BeLi$_2$Cl$_4$ (I-42m) by HSE06 -> calculated E$_g$ 7.56 eV
MoReSi (P-62m) by HSE06 -> calculated E$_g$ 0.00 eV
calcite CaCO3 (R-3c), +0.75% biaxial strain in the (10-10) plane by evGW0@r2SCAN -> calculated E$_g$ 8.39 eV
AlTeAt (P-1) by HISS -> calculated E$_g$ 2.22 eV
InGa$_2$AlSb$_4$ (P3m1) by HSE06 -> calculated E$_g$ 0.56 eV
K$_2$Li$_2$SSe (P4mm) by HSE06 -> calculated E$_g$ 3.80 eV
BS (R3m) by DD-r2SCANH -> calculated E$_g$ 3.28 eV; vs experiment: BS (rhombohedral layered r-BS, R-3m): band gap 3.1 eV (powder, 300 K, UV-visible absorption spectroscopy)
zinc-blende SiGe, biaxially strained by +2.4% in the (111) plane by HSE06 -> calculated E$_g$ 0.97 eV; vs experiment: Si0.5Ge0.5 (alloy, amorphous): optical gap 1.45 eV (film, hydrogenated a-Si,Ge:H, about 50 at.% Ge, glow discharge, Tauc plot)
AuNCO (R-3), pressure: 4 GPa by DD-r2SCANH+SOC -> calculated E$_g$ 3.36 eV
MgYCu$_2$Si$_2$ (P-3m1) by r2SCAN -> calculated E$_g$ 0.00 eV
Al$_2$BAs$_3$ (P3m1), pressure: 1.5 GPa by GLLB-SC -> calculated E$_g$ 0.85 eV
Nb$_2$Pt$_3$ (Immm) by HSE06 -> calculated E$_g$ 0.00 eV
ZnHgTe2 (P-4m2) by SOGGA11-X -> calculated E$_g$ 2.62 eV
Ga5As3Sb2 (R3m) by HISS -> calculated E$_g$ 0.49 eV; vs experiment: GaAs0.6Sb0.4 (alloy, F-43m): band gap 0.95 eV (298 K, E0 transition; flash-evaporated films and bulk samples, optical measurement)
MoAuZn (P4mm) by PBEsol -> calculated E$_g$ 0.00 eV
TlInTe$_2$ (I-4m2), with the lattice vectors of CsInTe$_2$ by evGW0@r2SCAN -> calculated E$_g$ 1.20 eV; vs experiment: unstrained TlInTe2 (I4/mcm): band gap 0.86 eV (indirect)
rutile SnO$_2$ (P4$_2$/mnm) by GLLB-SC -> calculated E$_g$ 3.10 eV; vs experiment: band gap 3.59 eV
Pt$_2$Se$_3$S (P2/m) by HSE06+D3(BJ) (remark: doubtful) -> calculated E$_g$ 0.31 eV
anti-Ruddlesden–Popper Ca$_4$Bi$_2$O, +6.75% shear, axes [001] and [110] by r2SCAN -> calculated E$_g$ 1.00 eV
ScTaO4 (P21/c) by DSH -> calculated E$_g$ 5.05 eV
half-Heusler TaFeSb, biaxially strained by +2.4% in the (111) plane by HSE06 -> calculated E$_g$ 1.53 eV; vs experiment: unstrained TaFeSb (F-43m): band gap 0.53 eV (room-temperature FTIR reflectance)
Ta$_2$NbRu$_6$Pt$_3$ (C2/m), pressure: 6 GPa by HSEsol -> calculated E$_g$ 0.00 eV
CaWO4 (I41/a) by M08-HX -> calculated E$_g$ 8.85 eV
CH$_2$N$_4$ (P1) by HSE06+D3(BJ) -> calculated E$_g$ 6.85 eV
Zn$_2$SeTe (Pmm2) by ωB97X -> calculated E$_g$ 6.17 eV; vs experiment: ZnSe0.5Te0.5 (alloy, F-43m): band gap 2.3 eV
RbLaIn2Cl6 (R3), -0.8% biaxial strain in the (10-10) plane by HSE06 -> calculated E$_g$ 4.41 eV
GaAlBiSb (Cc), +1.5% shear, axes [001] and [010] by PBEsol+D3(BJ) -> calculated E$_g$ 0.00 eV
Cu3As2O8 (P-1) by HSEsol (remark: not the ground state) -> calculated E$_g$ 3.23 eV
GaAl3N4 (R3m) by vdW-DF-C09 -> calculated E$_g$ 2.93 eV; vs experiment: Al0.75Ga0.25N (alloy, wurtzite, P63mc): band gap 5.25 eV (film, 300 K, deep-UV photoluminescence)
VWSe3Te (P3m1) by HSE06+D3(BJ) -> calculated E$_g$ 0.28 eV
Li$_2$InBS$_4$ (I-4) by LDA -> calculated E$_g$ 2.83 eV
In$_3$PAsSb (C222) by HSE06 -> calculated E$_g$ 0.38 eV